Calculated properties

crystal  space group  system  experiment  method  remark  result
hexagonal Nb2VCo9  P6_3mc, no. 186  -  -  DFT (PBE)  -  net spin moment 0.52 μB per atom
VIr2O6  P42/mnm  -  -  PBE+U  -  length of lattice vector a 4.543 Å; cell length c 9.409 Å
monoclinic InGaAl2O6  Cm, no. 8  uniaxial strain ε = -1% along [100]  -  SevenNet-0 (machine-learned potential)  -  strain energy 0.291 meV per atom; stress along the uniaxial loading direction (positive for tension) -0.836 GPa
GaAl2N3  P3m1  P3m1 order with 33% unlike pairs  -  DFT (PBEsol)  -  cell volume per atom 10.8 Å3/atom
trigonal titanium dioxide (TiO2)  P3_221, no. 154  -  TiO2 (rutile, P42/mnm): bulk modulus 211 GPa  rigid-ion Morse (force field)  -  bulk modulus 84 GPa
tetragonal InGa3N4  P-4m2, no. 115  +1.2% biaxial strain parallel to (001)  InGa3N4 (alloy, P63mc): band gap 2.55 eV (film, 105 nm, 295 K, optical transmission)  DFT-LDA  -  computed direct band gap 0.879 eV
orthorhombic W2CrOsO12  Imm2, no. 44  -  -  PET-OMat-S (machine-learned potential)  without LO-TO splitting  highest-frequency Γ mode without LO–TO splitting 967 1/cm
rhombohedral Ga3AlO6  R3, no. 146  uniaxial strain ε = +1.2% along [11-20]  -  DFT (PBEsol)  -  strain energy 1.206 meV per atom; stress along the uniaxial loading direction (positive for tension) 3.638 GPa